Computed values

KAgZrF6 (#149), at 5 GPa; DFT-r2SCAN; lattice constant a 6.036 Å; lattice constant c 4.454 Å; density 4.161 g/cm³; mean distance to the nearest neighbour 2.108 Å; shortest distance from Ag to its first shell of neighbours 2.409 Å; longest distance from Ag to its first shell of neighbours 2.409 Å
AuPd2 (#71); TM; density of states within about 0.2 eV of the Fermi level 1.442 states/eV per atom; mean Fermi velocity 2.754 10⁵ m/s
NbCu2 (#71), on the lattice of NbNi2; DFT-r2SCAN (remark: without LO-TO splitting); highest zone-center phonon frequency 283 cm⁻¹
ordered In0.5Al0.5As0.25Sb0.75 (#156); PET-MAD-S 1.6+D3(BJ) (machine-learned potential) (remark: without LO-TO splitting); highest zone-center phonon frequency 355 cm⁻¹
ordered CaGa0.5Al0.5 (#160); rVV10; formation energy -0.26 eV per atom
MgCaSe2 (#160); DFT-r2SCAN; lowest optical phonon at the zone centre (negative if imaginary) 41.59 cm⁻¹; mean lattice thermal conductivity at 300 K 5.777 W/(m K); lattice thermal conductivity across the c axis at 300 K 6.666 W/(m K); mean lattice thermal conductivity at 300 K with a single isotope of each element 5.947 W/(m K)
CaGa2SiP3N (Cm); DFT-r2SCAN (remark: doubtful); hole mass (harmonic mean over directions) 0.636 m_e
TiVSeTe3 (#156); r²SCAN+rVV10; density 6.062 g/cm³; mean distance to the nearest neighbour 2.682 Å; lattice constant a 3.625 Å; lattice constant c 13.49 Å; mean distance from the V site to its 6 nearest neighbours 2.642 Å
CsLiSO4 (#216); SevenNet-0 (machine-learned potential); lowest optical phonon at the zone centre (negative if imaginary) -28.36 cm⁻¹
Ga2AlP3 (#36); DFT-PBEsol; formation energy -0.46 eV per atom
RuIrCuAl3 (P2/m); DFT-PBEsol; longitudinal speed of sound in a polycrystal 5.711 km/s; transverse speed of sound in a polycrystal 3.100 km/s; elastic Debye temperature 408.0 K
Ga3PAsSb (#44); DFT-r2SCAN; mean electron effective mass 0.06 electron masses
Al6As5Sb (#156), -3% biaxial strain in the (0001) plane; DFT-HSE06; calculated smallest direct gap 1.502 eV
HfZrTiTeO5 (#1); r²SCAN+D3(BJ); lowest optical phonon at the zone centre (negative if imaginary) 77.39 cm⁻¹
β-HgS (F-43m), +1% uniaxial strain along [001]; PBEsol+D3; volume 24.0 Å³ per atom [experimental value: unstrained HgS (F-43m): volume = 25.05 Å³/atom (diffraction)]
HfNb2C3 (#164); DFT-r2SCAN; density 8.121 g/cm³; mean distance to the nearest neighbour 2.160 Å; lattice constant a 3.741 Å; lattice constant c 13.51 Å; mean distance from the Nb site to its 4 nearest neighbours 2.174 Å
Ta3Al2Si4 (C2); PET-MAD-S 1.6 (machine-learned potential); lowest optical phonon at the zone centre (negative if imaginary) 89.67 cm⁻¹
TiPd2 (#139); LDA+SOC; calculated band gap 0.00 eV
ordered Rb0.5Na0.5ZnSb (#164), on the lattice of RbNaZn2As2; DFT-HSE06; calculated band gap 0.91 eV
ordered SrS0.25Se0.75 (#65); PET-OMat-S (machine-learned potential); bulk modulus 42 GPa
WCo2 (#71); DFT-PBEsol; formation energy 0.02 eV per atom
BaMgBiF (#129); DFT-PBEsol; volume 26.0 Å³ per atom
Sr6Bi3I2Br (#12); r²SCAN+D3(BJ)-ATM; static dielectric constant 13.4
RbO2Cl (Cmcm), +0.5% biaxial strain in the (001) plane; r²SCAN+D4 (remark: without LO-TO splitting); highest zone-center phonon frequency 830 cm⁻¹